Calculated properties

ZrAu3 (space group Pmmn) by optB88-vdW => volume 19 Å³ per atom
SrMg2Ta2O8 (space group R3m) by r2SCAN meta-GGA => volume 14 Å³ per atom
Sr3Bi2 (space group P-3m1) by DFT (PBEsol) => volume 39 Å³ per atom
bismite (Bi2O3), -1% uniaxial strain parallel to [100] by SevenNet-l3i5 (machine-learned potential) => volume 17 Å³ per atom [expt.: unstrained Bi2O3 (P21/c): volume = 16.47 Å³/atom (diffraction)]
ZrAgGa (space group P-62m) by N12 => volume 18 Å³ per atom
CdHg3STe3 (space group Amm2) by vdW-DF-cx => volume 32 Å³ per atom
NiCu10Al3 (space group P3m1), at 8 GPa by PET-OMat-S (machine-learned potential) => volume 12 Å³ per atom
LiNi2As2 (space group I4/mmm) by PET-OMat-S (machine-learned potential) => volume 16 Å³ per atom